{"formula": "ordered Mg₀.₅Hg₀.₅S", "sg": "R3m, No. 160", "case": "-2.4% uniaxial deformation along [11-20], cell otherwise fixed", "xc": "HSE06@PBE", "calculated E_g (direct) [eV]": 1.794}
{"formula": "lutetium niobate", "sg": "P2/c, No. 13", "xc": "TPSS", "calculated E_g (direct) [eV]": 3.664}
{"formula": "chalcopyrite silver gallium diselenide", "sg": "I-42d, No. 122", "xc": "HSEsol", "calculated E_g (direct) [eV]": 1.248, "experimental value": "band gap 1.8 eV (powder, optical band gap)"}
{"formula": "Na₂YAuCl₆", "sg": "Fm-3m, No. 225", "case": "under 4 GPa", "xc": "GGA-PBE", "calculated E_g (direct) [eV]": 2.374}
{"formula": "scheelite-type YVO4", "sg": "I41/a", "xc": "PBE0", "calculated E_g (direct) [eV]": 5.092, "experimental value": "YVO4 (I41/amd): band gap 3.78 eV (optical absorption)"}
{"formula": "ordered W₀.₅Mo₀.₅Se₂", "sg": "P-6m2, No. 187", "case": "-2.25% uniaxial strain parallel to [0001]", "xc": "PBE0@PBE", "calculated E_g (direct) [eV]": 2.601, "experimental value": "unstrained W0.5Mo0.5Se2 (alloy, P63/mmc): smallest direct gap 1.56 eV (optical absorption at room temperature)"}
{"formula": "ordered Cd₀.₂₅Zn₀.₇₅S₀.₅Se₀.₅", "sg": "R3m, No. 160", "case": "ε_biax = +1.2% in the (11-20) plane", "xc": "HSE", "calculated E_g (direct) [eV]": 2.235}
{"formula": "ordered W₀.₇₅Mo₀.₂₅Se₂", "sg": "P-6m2, No. 187", "case": "with the lattice vectors of W₃MoS₈", "xc": "PBE0@PBE", "calculated E_g (direct) [eV]": 2.837}
{"formula": "potassium tetrafluoroindate", "sg": "I-4m2, No. 119", "xc": "B3LYP", "calculated E_g (direct) [eV]": 6.491}
{"formula": "NiPS3", "sg": "C2/m", "xc": "r²SCAN", "calculated E_g (direct) [eV]": 1.651, "experimental value": "band gap 1.6 eV (monoclinic, approximate)"}
{"formula": "Sr2ZrSnO6", "sg": "I4/m", "case": "+2.25% biaxial strain in the (001) plane", "xc": "rVV10", "calculated E_g (direct) [eV]": 3.950}
{"formula": "In2GaAlS6", "sg": "P-6m2", "xc": "rVV10", "calculated E_g (direct) [eV]": 0.361}
{"formula": "InAlP2", "sg": "P-4m2", "case": "-1% uniaxial strain along [110]", "xc": "GGA-PBE", "calculated E_g (direct) [eV]": 1.557, "experimental value": "Al0.5In0.5P (alloy, F-43m): smallest direct gap 2.61 eV (film, 6e+17 carriers per cm³, p-type cladding layer in laser structure, photoreflectance)"}
{"formula": "KScTi₂O₆", "sg": "Amm2, No. 38", "xc": "GGA-PBE", "calculated E_g (direct) [eV]": 3.116}
{"formula": "Mn₂OSe", "sg": "P-4m2, No. 115", "xc": "mBJ", "calculated E_g (direct) [eV]": 1.403}
{"formula": "ordered Sn₀.₅Ge₀.₅O₂", "sg": "Cmmm, No. 65", "xc": "GGA-PBE", "calculated E_g (direct) [eV]": 1.012}
{"formula": "SrAl₂TiO₆", "sg": "I-42m, No. 121", "xc": "GW (G₀W₀@PBE)", "calculated E_g (direct) [eV]": 3.092}
{"formula": "Ca₃PbSe₄", "sg": "Pmmm, No. 47", "xc": "r²SCAN", "calculated E_g (direct) [eV]": 2.382}
{"formula": "lithium formate monohydrate (LiCH₃O₃)", "case": "under 1 GPa", "xc": "HSE06@PBE", "calculated E_g (direct) [eV]": 7.305}
{"formula": "KLaSn₂O₆", "sg": "P4/mmm, No. 123", "case": "under 5 GPa", "xc": "PBE0@PBE", "calculated E_g (direct) [eV]": 4.859}
{"formula": "Cu₂Cd₃P₁₀", "sg": "R3m, No. 160", "case": "+0.5% uniaxial strain parallel to [1-100]", "xc": "WC", "calculated E_g (direct) [eV]": 1.007}
{"formula": "ordered Ge₀.₂₅Si₀.₇₅", "sg": "R3m, No. 160", "case": "ε_biax = +1.5% in the (0001) plane", "xc": "GGA-PBEsol", "calculated E_g (direct) [eV]": 0.724}
{"formula": "ordered Mg₀.₅Zn₀.₅O", "sg": "P-4m2, No. 115", "case": "(001) plane strained biaxially by +2%, remaining dimensions unchanged", "xc": "GW (G₀W₀@PBE)", "calculated E_g (direct) [eV]": 3.396, "experimental value": "Mg0.5Zn0.5O (alloy, P63mc): band gap 4.5 eV (film)"}
{"formula": "Zn₂AsI", "sg": "P3m1, No. 156", "xc": "GW (G₀W₀@PBE)", "calculated E_g (direct) [eV]": 1.034}
{"formula": "MgZn5O6", "sg": "P3m1", "xc": "HSE06@PBE", "calculated E_g (direct) [eV]": 2.688}
{"formula": "TiSnS₄", "case": "free-standing 2D crystal", "xc": "PW91", "remark": "doubtful: the gap is so narrow that the bands may be crossed or inverted", "calculated E_g (direct) [eV]": 0.697}
{"formula": "GeSi₁₁", "sg": "P3m1, No. 156", "case": "with the lattice vectors of SnSi₁₁", "xc": "HSE", "calculated E_g (direct) [eV]": 1.975}
{"formula": "BaFe2O4", "sg": "P6322", "xc": "GGA-PBEsol", "calculated E_g (direct) [eV]": 1.574}
{"formula": "MgZnTe2", "sg": "R3m", "xc": "r²SCAN", "calculated E_g (direct) [eV]": 1.867}
{"formula": "ordered ScI₁.₅Br₁.₅", "sg": "R3, No. 146", "xc": "HSE", "calculated E_g (direct) [eV]": 3.496}
{"formula": "ScCuS₂", "sg": "P3m1, No. 156", "xc": "SCAN", "calculated E_g (direct) [eV]": 1.786, "experimental value": "smallest direct gap 2.3 eV (optical absorption)"}
{"formula": "InGa₂As₃", "sg": "Imm2, No. 44", "case": "under 1 GPa", "xc": "TPSS", "calculated E_g (direct) [eV]": 0.334}